DFT results

Compound	Space group	Theory	Result	experiment
AsEuLiS3	P2_1/c	r²SCAN	calculated E_gap 0.00 eV	band gap = 2.0 eV
Ag2BaCuO8V2	P-1	r2SCAN+U	formation energy per atom -1.93 eV/atom	-